Simulation summary

PBE+D3(BJ) run on LiO2Sb (P3m1), under an applied pressure of 1 GPa finished: hole mass (harmonic mean over directions) = 0.346 m_e
PBEsol run on cubic perovskite O3SrTi, biaxially strained by -3% in the (111) plane (remark: without LO-TO splitting) finished: top optical phonon = 609 cm-1; vs expt.: unstrained O3SrTi (cubic perovskite, Pm-3m): highest zone-centre phonon = 544 cm⁻¹ (single crystal, 300 K, infrared ellipsometry)
PET-MAD-S 1.6+D3(BJ) (machine-learned potential) run on ordered Sc0.8In0.2N (R-3m), biaxially strained by +0.8% in the (0001) plane finished: energy relative to the unstrained cell = 2.155 meV/atom, mean in-plane stress, positive in tension = 3.729 GPa
LDA run on AlAuO4Zn (R3m) finished: volume = 11 Å³/atom
r2SCAN run on Au3Cu3In2 (Amm2) finished: volume = 16 Å³/atom
PBE run on MoW2Zr (P2/m), under an applied pressure of 5 GPa finished: density of states within about 0.2 eV of the Fermi level = 0.757 states/eV per atom, mean Fermi velocity = 5.089 10⁵ m/s
PBEsol run on O4TaV (Pmn21) finished: energy of formation = -2.6 eV/atom
r2SCAN run on rutile GeO2 (P42/mnm) (remark: doubtful: it includes the strain energy of another functional's geometry) finished: energy relative to the P3221 structure = -111.1 meV/atom
r2SCAN run on ordered Hf0.5Zr0.5SeTe, 2D form finished: ionization energy = 4.9 eV
WC run on ordered Mg0.5Zn0.5O (P-4m2) finished: volume = 12 Å³/atom
PBE+U run on Bi4Ga7NiO18 (P2) finished: lattice constant a = 7.965 Å, lattice constant b = 5.976 Å, lattice constant c = 8.507 Å, β of the conventional cell = 90.70 °
PET-OMAD-S+D3(BJ) (machine-learned potential) run on ordered In0.625Ga0.375Se (P3m1) finished: shear modulus (Hill average) = 18.95 GPa, Young's modulus (Hill average) = 48.53 GPa, elastic constant C11 = 77.43 GPa, elastic constant C12 = 29.69 GPa, elastic constant C13 = 17.68 GPa, elastic constant C33 = 55.21 GPa
PET-OMat-S (machine-learned potential) run on Pb2Se6SnZr (Cm), under +2.25% shear between [100] and [010] finished: energy relative to the unstrained cell = 0.531 meV/atom, shear stress = 0.220 GPa
PET-MAD-S 1.6+D3(BJ) (machine-learned potential) run on AlAsPTl (P3m1) (remark: without LO-TO splitting) finished: top optical phonon = 377 cm-1
PBE run on H6Na3NbO7 (R3) finished: volume = 10 Å³/atom
HSE06@PBE run on ordered K0.5Na0.5F (R-3m) finished: computed band gap = 8.1 eV
PBE run on BaPbHfZrO6 (Pmmm) finished: computed band gap = 3.5 eV
MACE-MPA-0 (machine-learned potential) run on AlBi2FeO6 (R3), +0.75% [0001] uniaxial strain (remark: not the ground state) finished: volume = 12 Å³/atom
revPBE+D3 run on MgTe (P63mc) finished: hole mass (harmonic mean over directions) = 0.485 m_e
PBEsol run on TiSiC2 (P3m1) finished: volume = 12 Å³/atom
LDA run on ordered AlSe0.5S0.5, 2D form, isotropic in-plane strain of +1% finished: energy relative to the unstrained cell = 1.813 meV/atom, mean in-plane stress, positive in tension = 1.020 N/m
PBEsol run on α-Li2O, biaxially strained by -0.8% in the (111) plane finished: energy relative to the unstrained cell = 0.851 meV/atom, mean in-plane stress, positive in tension = -1.545 GPa
PBEsol run on NiAs-type CrSb, under an applied pressure of 5 GPa finished: lattice constant a = 3.885 Å, lattice constant c = 5.632 Å, density = 7.838 g/cm³, mean distance to the nearest neighbour = 2.648 Å, shortest distance from Sb to its first shell of neighbours = 2.648 Å, longest distance from Sb to its first shell of neighbours = 2.648 Å; vs expt.: CrSb (hexagonal, P63/mmc) at ambient pressure: a = 4.107, c = 5.468 Å, density = 7.08 g/cm³
PBEsol run on GeHfO6Zr (P3m1) finished: hole mass (harmonic mean over directions) = 0.962 m_e
PBE run on Ba2LaO6Ta (R-3), +4.5% biaxial strain parallel to (0001), zero out-of-plane strain finished: energy relative to the unstrained cell = 52.01 meV/atom, mean in-plane stress, positive in tension = 9.878 GPa
PBEsol run on GeN4Si2 (Cc), -3% [001] uniaxial strain finished: mean electron mass = 0.52 m_e
PBE run on anti-K2NiF4-type OP2Sr4, biaxially strained by +4.5% in the (001) plane finished: volume = 28 Å³/atom
PBE run on Sn3S4Se2, sheet (remark: doubtful) finished: electron affinity = 5.0 eV
WC run on InN5Sc2Y2 (R3m) finished: computed band gap = 0.6 eV
MACE-MPA-0 (machine-learned potential) run on CdMg2Pb (Pmm2) finished: lowest optical phonon at the zone centre (negative if imaginary) = 42.31 cm⁻¹
PET-OMat-S (machine-learned potential) run on AlN3Sc2 (C2/c) finished: bulk modulus = 209 GPa
PBE run on O5SnW (Pmn21) finished: computed band gap = 0.8 eV